DFT results

* KFeTa2O6 (space group Fm-3m, no. 225): r2SCAN (remark: not the ground state) volume 12.5 Å³ per atom
* Ca2Cu6P5 (space group I4/mmm, no. 139), (001) in-plane biaxial strain of -1.6%: r2SCAN volume 14.7 Å³ per atom
* InAl3P4 (space group Amm2), -1% biaxial strain in the (100) plane: MACE-MPA-0 (machine-learned potential) volume 21.8 Å³ per atom
* Co3GaAl2 (space group P4/mmm, no. 123): SevenNet-0 (machine-learned potential) volume 11.8 Å³ per atom
* VSn2PtS8 (space group P-3m1), spins alternating (10-10) planes: r²SCAN+rVV10 volume 20.8 Å³ per atom
* RhSn2 (space group Cmce, no. 64), +2% uniaxial strain parallel to [100]: HSE06 volume 20.5 Å³ per atom [experiment: unstrained RhSn2 (I4/mcm): volume = 19.25 Å³/atom (diffraction)]
* BaTi2HfO6 (space group P4/mmm): PBEsol volume 11.6 Å³ per atom
* Ba2CoOsO6 (space group P4/mmm, no. 123), ordered P4/mmm structure with 33% unlike-atom pairs: PET-OMat-S (machine-learned potential) volume 13.7 Å³ per atom
* Ga4AlAs2Sb3 (space group Imm2, no. 44): PBEsol volume 26.2 Å³ per atom
* RuAg3Co2 (space group P3m1, no. 156): PET-OMat-S (machine-learned potential) volume 14.8 Å³ per atom
* LaO2 (space group C2/m): SevenNet-l3i5 (machine-learned potential) volume 15.7 Å³ per atom
* Ti4Ru3Cu (space group Fmmm): r2SCAN volume 14.4 Å³ per atom
* Tl2CdTe2 (space group P21/m): r2SCAN volume 36.9 Å³ per atom
* MgK2SiSe4 (space group I-42m, no. 121): HSE06 volume 31.6 Å³ per atom
* Ti2Si5C7 (space group R3m), -0.75% biaxial strain in the (0001) plane: r2SCAN volume 11.0 Å³ per atom
* HfZrTiN2 (space group Cm, no. 8): SOGGA volume 12.9 Å³ per atom